First-principles data

- antipolar Pbca phase of ZrO2 with 12.5% C substitution on the cation sublattice, cell and ions relaxed to zero stress, single Zr28C4O64 SQS cell: DFT-LDA (remark: not checked against measurements) E − E_mono 56.9 meV per formula unit
- initially bare Si(100), with buckled dimers (p(2×2)), then modified (added HF: 3.4 per nm²), recoil ejection of F from the surface, kick along the outward normal to the F atom, which has 1 F-Si bond to the surface and is outermost, 1.18 nm² cell at 0 K, one trajectory after a recoil of 6.819 eV: r²SCAN molecular dynamics backward pull on the F atom 6.76 fs into the trajectory 3.95 eV/Å, backward pull on the F atom 14.87 fs into the trajectory 2.99 eV/Å, backward pull on the F atom 23.87 fs into the trajectory 2.22 eV/Å, backward pull on the F atom 35.87 fs into the trajectory 1.18 eV/Å, backward pull on the F atom 50.87 fs into the trajectory 0.55 eV/Å, backward pull on the F atom 67.37 fs into the trajectory 0.29 eV/Å
- reaction Ru(CH2CHCH2)2(cod)(g) + 9 H2(g) → Ru(s) + 4 C2H4(g) + 6 CH4(g), cod: 1,5-cyclooctadiene: rev-vdW-DF2 (remark: this method missed its lab check, putting depositions too far uphill) electronic contribution to the reaction energy -5.18 eV, reaction free energy at 200 °C with each gas at 1 bar -5.56 eV, reaction free energy at 300 °C with each gas at 1 bar -5.86 eV, reaction free energy at 400 °C with each gas at 1 bar -6.12 eV
- amorphous Al2O3 with 7.2 OH per 100 Å² of surface, reaction O-H* + Ru(EtCp)2 → O-Ru(EtCp)* + EtCpH (Ru(EtCp)2 = bis(ethylcyclopentadienyl)ruthenium) at a full inhibitor layer of bis(dimethylamino)dimethylsilane (bound by SiMe2(NMe2)2 + H* → SiC4H12N* + C2H7N; 1.8 per nm²), less one molecule per cell,, 1.11 nm² slab cell, gas phase at 10 Pa: transition-state theory on optB88-vdW//r²SCAN+rVV10 (remark: not checked against measurements; an unconfirmed saddle; one patch of a glass that a learned potential made; the slab has a lower form; with estimated vibrations) log10 of the net rate per site in s⁻¹ at 150 °C, ignoring competing reactions -11.3, log10 of the net rate per site in s⁻¹ at 250 °C, ignoring competing reactions -7.0, log10 of the net rate per site in s⁻¹ at 350 °C, ignoring competing reactions -5.8
- amorphous hydrogenated silicon carbonitride (a-SiCN:H) containing 39 at.% hydrogen (Si36N22C28H54 model), reaction Si-H + H2O → Si-OH + H2 of one molecule with one Si-H bond, single typical site, bond length 1.49 Å, target Si coordination: 1 H, 1 N, 2 C, leaving H coordination: 1 Si: transition-state theory on r²SCAN+rVV10 (remark: not checked against measurements; the glass is a bond-switching model; no tunnelling or back reaction) log10(A/s⁻¹) at 900 °C (ZPE term included in A) 12.5
- 6-layer MoS2 with AbA BcB CaC AbA BcB CaC stacking, bottom-up stacking notation, uppercase anions: r²SCAN+rVV10 (remark: not checked against measurements) layer-projected weight of the conduction band minimum (CBM) on layer 5 from the bottom 0.00 %, layer-projected weight of the conduction band minimum (CBM) on layer 6 from the bottom 0.00 %
- SrPd5 in P6/mmm, no. 191: r2SCAN meta-GGA (remark: not checked against measurements) electron-phonon interaction constant lambda 0.368, transport electron-phonon coupling constant λtr along a 0.367, transport electron-phonon coupling strength λtr for current along c 0.431, Allen-Dynes logarithmic average phonon frequency 10.7 meV
- gaseous ScF2, name: scandium difluoride: r²SCAN-D4//ωB97X-D3(BJ) AIE 6.91 eV
- an isolated pair of neutral Ir and Pt atoms, lowest electronic state found, relative to the separate atoms: scalar-relativistic r²SCAN (remark: not checked against measurements; lacks spin-orbit coupling, which matters here) V(r = 1.8 Å) 1.907 eV, V(r = 2 Å) -2.388 eV, V(r = 2.2 Å) -3.749 eV
- beta-Ga2O3 in C2/m, no. 12, Sn incorporated on the Ga sublattice (SnGa), 4i site, CN = 6 (O), d_avg = 2.00 Å, each μ equal to that of the pure element: HSE06 hybrid DFT (remark: not checked against measurements) formation energy for EF in the middle of the band gap 0.26 eV, energetically most favorable charge state, Fermi level halfway between VBM and CBM 1 e, defect formation energy at the valence band maximum (q = +1) -1.85 eV
- amorphous Si3N4 with one added Ca atom, charge: 0, configurational average over supercells: r²SCAN+rVV10 on r²SCAN geometries (remark: not checked against measurements; a learned potential made the glass; the guest binds to a flaw of the glass in some cells; an electronic state is unsure; a lower path may be missing) barrier to diffuse 10 Å from its lowest-energy site 5.22 eV
- interstitial hydrogen in amorphous indium gallium zinc oxide (In:Ga:Zn = 4:1:1), electron chemical potential at the CBM, ½H2 as the reservoir: r2SCAN meta-GGA (remark: a learned potential made the glass; the activation energy is too high, to judge by measurements) standard deviation among samples of the sum E_f(most stable site) + long-range Em, charge +1 0.07 eV
- InP in F-43m, no. 216, sheared along [100] on (001), cell otherwise free to relax: r2SCAN meta-GGA linear-elastic shear modulus 46 GPa
- SiMe3(NMe2) adsorbed on α-cristobalite SiO2(101) with 4.9 Si-CH3 per nm², coverage 0.61 per nm², intact: RPBE-D3//r²SCAN+rVV10 (remark: not checked against measurements) electronic adsorption energy ΔE_ads, exothermic negative -0.48 eV
- Rh in Fm-3m, no. 225: DFT (PBEsol) average volume per atom 14 Å³/atom; vs observed: volume 13.75 Å³/atom (diffraction)
- Pca2₁ HfO2 with 3.12% Sr on cation sites, compensated by vacancies on 1.56% of O sites, (001) epitaxial film, biaxial strain of -3%, alloy modelled by one Hf31SrO63 SQS, spatially uniform switching where the spacer layers turn polar and the polar layers turn into spacers: DFT (PBEsol) (remark: not checked against measurements) energy barrier for polarization reversal 83.3 meV per formula unit, energy difference between the reversed and initial states at fixed dopant positions 30.2 meV per formula unit, half of the polarisation reversal 2P_s along the c-axis 58.6 μC cm⁻²
- monoclinic ZrO2, Ti incorporated on the Zr sublattice (TiZr), charge +1, spin 1/2, about C1 symmetry, nucleus: Ti with 7 O at 1.86 to 2.29 Å, part of the defect, 2.07 Å from the atom with the most spin: PBEsol on HSE06 geometries (remark: not checked against measurements; a lower, rearranged state exists) ⁴⁷Ti QCC 16.3 MHz
- a-HfO2 functionalized with OH at 6.7 groups/nm², O atom (bonded to C, and to 2 Hf of the surface) of intact adsorbed MeCHO, adsorbate coverage of 0.84 per nm²: PBEsol ΔSCF on r²SCAN+rVV10 geometries (remark: not checked against measurements; one small patch, and a learned potential made the glass; a bond of the surface opens) core-level O 1s binding-energy shift (relative to O bonded to C in gaseous MeCHO) -2.54 eV
- the gas-phase dissociation GaMe3(PH3)⁺ → GaMe2(PH3) + CH3⁺: ωB97M-V//ωB97X-D3(BJ) (remark: not checked against measurements) energy change on dissociation at 0 K 5.01 eV
- amorphous WO3 with 4.1 × 10¹⁴ OH/cm² (model of W native oxide), inhibitor layer of pyridine (bound by pyridine + H* → C5H6N*), 1.46 nm² of surface per supercell: ωB97M-V//r²SCAN+rVV10 (remark: r2SCAN+rVV10 missed its lab check on layers' densities and losses; one more molecule would fit; one patch of a glass that a learned potential made; this layer may not form) saturation coverage, until sites run out or further molecules gain over 0.5 eV less than the first 2.0 molecules per nm²
- non-crystalline InGaZnO4, In atom (neighbours O at 2.08, 2.09, 2.14, 2.25, 2.30 and 2.47 Å; nearest metal Zn at 3.19 Å; 5.2 Å from the defect) at an O vacancy (charge +1; the missing O was bonded to 2 In, 1 Ga and 1 Zn; nearest metals Ga at 1.7 Å, In at 2.4 Å, Zn at 2.6 Å, In at 2.8 Å and Zn at 3.2 Å): r2SCAN meta-GGA (remark: a learned potential made the glass; this form is never the stable one in HSE06) s-orbital spin population in the atom's PAW sphere 0.002 electrons, p-electron spin moment of the atom within its PAW sphere 0.001 electrons, d-orbital spin population in the atom's PAW sphere 0.000 electrons
- ordered GeSe0.75S0.25 in P-1, no. 2, Cu at an interstitial site (Cu_i), ordered phase of the alloy: DD-RSH-CAM nearest-neighbour distance dNN of Cu (neighbour: Ge), charge +1 2.39 angstrom
- pre-reactive complex of the abstraction SiH(CH3)3 + O → SiH(CH2)(CH3)2 + OH in the gas phase, S = 1: PBE0-D3(BJ)//ωB97X-D3(BJ) (remark: not checked against measurements) 298 K enthalpy referenced to the isolated reactants -9.3 kJ/mol
- MoSi2 in I4/mmm, no. 139, isolated 0.68 nm thick (110) slab, slab of 3 atomic layers, ordered N adlayer (5.6 atoms/nm²) on the top surface, 300 K, transport along [1-10]: RPBE on rescaled r²SCAN geometries (remark: not checked against measurements) ballistic conductance per unit width for a Fermi level shift of -0.2 eV 3.97 G₀/nm, ballistic conductance per unit width for a Fermi level shift of -0.1 eV 3.66 G₀/nm, ballistic conductance per unit width for a Fermi level shift of +0.1 eV 2.90 G₀/nm, ballistic conductance per unit width for a Fermi level shift of +0.2 eV 2.56 G₀/nm
- substitutional Cl on the O site in amorphous In-Zn-O (In:Zn = 1:2), site average, EF at the conduction-band edge, referenced to ½Cl2 and ½O2: DD-PBE0 (remark: a learned potential made the glass; not checked against measurements; some of its traps are shallow in r2SCAN, and may ionise in a larger cell) E_f (q = -1) 2.57 eV
- Al(CH3)Br2 adsorbed on Al-terminated Al3Ti(110): r²SCAN+rVV10//rev-vdW-DF2 (remark: the same calculation in rev-vdW-DF2 missed its lab check on binding energies) Gibbs adsorption energy within the harmonic approximation at 200 °C and 10 Pa -0.64 eV, Gibbs adsorption energy within the harmonic approximation at 300 °C and 10 Pa -0.38 eV, Gibbs adsorption energy within the harmonic approximation at 400 °C and 10 Pa -0.12 eV
- 6-atom Cu cluster on bare bixbyite In2O3(111), most favorable adsorption geometry found, cluster unreacted with the surface: rev-vdW-DF2 (remark: the same calculation in r2SCAN+rVV10 missed its lab check; rests on an intact structure that is metastable against reacting with the surface) energy to split into supported clusters of 4 and 2 atoms 0.73 eV
- subsurface interstitial O under the ferromagnetic Ni(111) surface, 2.1 × 10¹⁴ O atoms/cm², most stable position down to a depth of 2.15 Å: BEEF-vdW on rescaled rev-vdW-DF2 geometries (remark: the same calculation in rev-vdW-DF2 missed its lab check on pure metals) absorption energy (μ_O = E(H2O) − E(H2), gas-phase references, exothermic negative) 2.45 eV, E_rel with respect to O_ads 2.34 eV
- zinc at the coincidence interface of copper (111) with silicon-terminated 3C-SiC(111), 1 solute per 0.72 nm², 13:9 surface unit cell match, twist angle 13.9°, SiC strain -1.4% and -1.4%: RPBE (remark: not checked against measurements; an idealized interface, with no sites tried inside the SiC) E_seg at the most favorable segregation site, relative to a substitutional site in bulk Cu (negative if bound) -0.02 eV
- vacancy-compensated Ca-doped Hf0.5Zr0.5O2 (monoclinic, P21/c) with 3.12% Ca on cation sites and 1.56% vacancies on O sites, epitaxial constraint: polar phase (111), biaxial strain -1%, orientation of lowest energy for this phase, 1 SQS, Zr16Hf15CaO63: r²SCAN+rVV10 (remark: not checked against measurements; the monoclinic phase is strongly distorted) energy above the polar Pca2_1 film 35.0 meV per formula unit
- Li2PtGa in F-43m: HSE06 hybrid DFT (remark: not checked against measurements) spin-summed Fermi surface area 36.0 Å⁻², Fermi velocity averaged over the Fermi surface 11.3 ×10⁵ m/s, density of states at the Fermi level 0.293 states/(eV atom)
- gaseous ZrCl(OiPr)3: PBE0-D3(BJ) d_Zr-Cl (central atom-ligand bond) 2.398 angstrom, d_Zr-O (central atom-ligand bond) 1.906 angstrom, IAO partial charge of the central Zr atom 1.51 e, q_Bader(Zr), central atom 2.58 e